When Zn₂LaCP (P4mm, #99) is calculated with MACE-MPA-0 (machine-learned potential), the atomic volume is 18.3 Å3/atom.

We ran PBE+D3(BJ) on HfSn₂SSe₅ (Cm, #8) and found that its atomic volume is 24.8 Å3/atom.

We ran DFT-PBEsol on GeSn₂N₄ (P2₁/m, #11) and found that its atomic volume is 15.2 Å3/atom.

We ran PBE+D3(BJ) on PdTa₂S₄Se₂ (Cm, #8) and found that its atomic volume is 19.6 Å3/atom.

We ran MACE-MPA-0 (machine-learned potential) on Cd2ZnS2Se (P3m1) and found that its atomic volume is 25.4 Å3/atom.

We ran MACE-MPA-0 (machine-learned potential) on YInSi₂O₇ (C2, #5) and found that its atomic volume is 12.9 Å3/atom.

We ran DFT-PBE on potassium cadmium trichloride (Pnma, #62) and found that its atomic volume is 27.1 Å3/atom.

We ran MACE-MPA-0 (machine-learned potential) on MnCoGe₂ (C2/m, #12) and found that its atomic volume is 13.6 Å3/atom.

We ran MACE-MPA-0 (machine-learned potential) on Cd₂SO (P4/mmm, #123) and found that its atomic volume is 17.0 Å3/atom.

When K₂AlInTe₄ (I-42m, #121) is calculated with PET-OMat-S+D3(BJ) (machine-learned potential), the atomic volume is 32.3 Å3/atom.

We ran PET-MAD-S 1.6 (machine-learned potential) on LuOs₂Si₂ (I4/mmm, #139) and found that its atomic volume is 16.2 Å3/atom.

We ran DFT-PBE on ordered GaSb₀.₇₅P₀.₂₅ (P-43m, #215) and found that its atomic volume is 27.5 Å3/atom.

When Pb₂HfTiO₆ (I4/m, #87) is calculated with DFT (LDA), the atomic volume is 12.5 Å3/atom.

We ran CHGNet 0.3.0 (machine-learned potential) on SmPtSi₃ (Fmm2, #42) and found that its atomic volume is 17.8 Å3/atom.

When FePdB₂ (Pmn2₁, #31) is calculated with DFT-PBE, the atomic volume is 9.1 Å3/atom.

We ran PET-MAD-S 1.6 (machine-learned potential) on ordered Sc₀.₅In₀.₅N (P4/mmm, #123) and found that its atomic volume is 12.0 Å3/atom.

When Ca₆SnPbO₂ (Fm-3m, #225) is calculated with MACE-MPA-0 (machine-learned potential), the atomic volume is 23.4 Å3/atom.

When tantalum iridium telluride (Pmn2₁, #31) is calculated with PET-OMat-S+D3(BJ) (machine-learned potential), the atomic volume is 25.2 Å3/atom.

When Ni₂AgSn (Fm-3m, #225) is calculated with PET-MAD-S 1.6 (machine-learned potential), the atomic volume is 14.5 Å3/atom.

When beta-copper iodide (P6₃mc, #186) is calculated with DFT-PBEsol, the atomic volume is 26.6 Å3/atom. When CuI (P63mc) is measured, the volume is 28.51 Å³/atom (diffraction).

When Co2AgCu4 (C2/m) is calculated with PET-OMat-S (machine-learned potential), the atomic volume is 12.5 Å3/atom.

We ran MACE-MPA-0 (machine-learned potential) on lutetium pyrosilicate (C2/m, #12) and found that its atomic volume is 12.7 Å3/atom. As measured, it has a volume of 12.51 Å³/atom (293 K, diffraction).

When Zn2In2S5 (P63mc) is calculated with PBE+D3(BJ), the atomic volume is 21.8 Å3/atom. Experiment gives Zn2In2S5 (R3m) a volume of 22.00 Å³/atom (diffraction).

We ran PET-OMat-S (machine-learned potential) on InGaAsSb (R3m) and found that its atomic volume is 30.2 Å3/atom.